DFT results

Compound	Space group	Case	Method	Volume [Å3/atom]	experimental value
CuGe2MnPd	I-4m2	-	DFT-LDA	14.7	-
SrZnCdF6	P312	-	mBEEF	15.8	-
In5AlN3P3	P3m1	-	DFT (PBEsol)	19.2	-
ordered Hf0.5Ti0.5Nb4	Cmmm	+4.5% biaxial strain in the (010) plane	rev-vdW-DF2	18.6	-
OPb2SnSr	P4/mmm	-	DFT (PBEsol)	25.0	-
CuMg2	P63/mmc	-	EAM (force field)	19.2	CuMg2 (Fddd): volume 18.22 Å³/atom (diffraction)
Zr3TiTa4Si4	I4mm	-	DFT (PBEsol)	17.4	-
Cs2LiOCl	P4/mmm	-	DFT-LDA	25.3	-
Au3GeMg3	R-3m	-	optB86b-vdW	19.5	-
F6TiZn	R-3	-	PET-MAD-S 1.6 (machine-learned potential)	12.9	-
Ge2O6ScTa	Amm2	-	DFT (PBEsol)	13.2	-
PdSiZr	P-62m	-	r2SCAN meta-GGA	16.5	-
Sr2TeH2	I4/mmm	-	PET-MAD-S 1.6+D3(BJ) (machine-learned potential)	22.0	-
Ce2N2Se	P-3m1	-	DFT (PBEsol)	18.1	-
Al2SSe2	Cc	-	r²SCAN+D3(BJ)	23.7	-
Au3La4Li	P4/mmm	-	DFT (PBEsol)	26.4	-
PtPd2Mg	P4/mmm	-	DFT (PBEsol)	14.9	-
HfPtSe6Sn	R3	-	r²SCAN+rVV10	24.9	-
LaLuO3	R-3	-	r2SCAN meta-GGA	15.5	-
BeHSbSr	P3m1	-	DFT (PBEsol)	18.4	-
In4AsSb3	Pmm2	-2% biaxial strain in the (001) plane	r2SCAN meta-GGA	32.8	-
Se4VZr	C2/m	-	r²SCAN+rVV10	23.1	-
CaLuSSe	R3m	-	optB88-vdW	22.5	-
Mo2NbTi	Pm	-	revTPSS	16.1	-